* pyrochlore La2Hf2O7: HSE lattice constant a 10.764 Å; vs experimental value: a = 10.764 Å (pyrochlore, powder, calcined at 1300 °C, synchrotron XRD)
* TiOBr in Pmmn: r²SCAN+rVV10 (remark: in its own antiferromagnetic order) magnetic moment 0.00 μB per atom
* wolframite-type MnMoO4: r²SCAN+rVV10 volume 11.0 Å³ per atom; vs experimental value: MnMoO4 (C2/m): volume = 14.23 Å³/atom (diffraction)
* CoFe2O4 in Imma: revPBE+D3 (remark: D3 may have made this false) bulk modulus 172 GPa; vs experimental value: CoFe2O4 (inverse spinel, Fd-3m): bulk modulus = 179.4 GPa (298 K, reciprocal of measured compressibility)
* Zn2Mo3O8 in P63mc, on the r2SCAN+U structure: r²SCAN+DMFT at 600 K, paramagnetic theoretical band gap 1.70 eV; vs experimental value: band gap = 1.75 eV (polar hexagonal A2Mo3O8 (kamiokite type), single crystal, optical transmittance)
* GaSb-I: rVV10 isotropic shear modulus 27.1 GPa, isotropic Young's modulus 67.4 GPa, isotropic Poisson's ratio 0.242, elastic constant C11 68.6 GPa, elastic constant C12 31.0 GPa, elastic constant C13 31.0 GPa; vs experimental value: shear modulus = 34 GPa (polycrystal, 298 K), Young's modulus = 76 GPa (cubic, 298 K), Poisson's ratio = 0.3 (sphalerite), C11 = 88.5 GPa (cubic, 298 K), C12 = 40.2 GPa (300 K)
* CoPS3 in C2/m: r²SCAN+rVV10 lattice constant a 5.870 Å, lattice constant b 10.209 Å, lattice constant c 6.615 Å, cell angle β 107.44 degrees; vs experimental value: a = 5.897, b = 10.216, c = 6.664 Å (monoclinic layered, single crystal, 250 K, single-crystal neutron diffraction, on the paper's own axes)
* rutile MgF2 in P42/mnm, on the r2SCAN structure: r²SCAN with independent particles and HSE06's gap, where absorption reaches 1 per μm theoretical optical gap 9.79 eV; vs experimental value: band gap = 12.0 eV